HSE06 hybrid DFT run on Fe₃RhCo₂(110) [P4/mmm, tetragonal], 4.0 Å film finished: theoretical energy gap = 0.00 eV
HSE06 hybrid DFT run on Sn2PbP2Se6 [P-3] finished: theoretical energy gap = 0.71 eV
DFT-LDA run on Ti2GaGe3 [Amm2] finished: theoretical energy gap = 0.00 eV
sX-LDA run on LiCo₂IO₆ [R3, rhombohedral] finished: theoretical energy gap = 2.74 eV
DFT (PBEsol) run on Gd₂Ge₂O₇(110) [C2/m, monoclinic], 5.5 Å film finished: theoretical energy gap = 2.73 eV
DFT-LDA run on NbMoWCrN2 [P4mm] finished: theoretical energy gap = 0.00 eV
DFT-LDA run on AgAlSe2 [R-3m] finished: theoretical energy gap = 0.71 eV; vs experiment: AgAlSe2 (chalcopyrite, I-42d): band gap 2.55 eV
r2SCAN meta-GGA run on MgLaRhSi₂(100) [I4̄m2, tetragonal], 10.3 Å film finished: theoretical energy gap = 0.00 eV
r2SCAN+D3(BJ)-ATM run on RbLiPdF₆(112̄0) [P312, trigonal], 10.5 Å film finished: theoretical energy gap = 0.20 eV
HSE06 hybrid DFT run on MgSe₂(001) [C2/m, monoclinic], 9.7 Å film finished: theoretical energy gap = 2.14 eV
r2SCAN meta-GGA run on cubic MgO₂ finished: theoretical energy gap = 4.69 eV; vs experiment: MgO2 (Pa-3): optical gap 4.41 eV (nanostructure, UV-Vis absorption)
HSE06 hybrid DFT run on CaSc4Pd5 [P4/mmm], (110) surface, 4.7 Å film finished: theoretical energy gap = 0.00 eV
HSE06+D3(BJ) run on W3Mo2S7Se3 [Cm], sheet, 1 layer finished: theoretical energy gap = 2.14 eV
TASK run on RhIr₂Te₆(100) [C2/m, monoclinic], 10.0 Å film finished: theoretical energy gap = 0.00 eV
r2SCAN+D4 run on MgHgZnTe₃(010) [Cm, monoclinic], 4.5 Å film finished: theoretical energy gap = 2.37 eV
HSE06 hybrid DFT run on LaNiGe [P63/mmc] finished: theoretical energy gap = 0.00 eV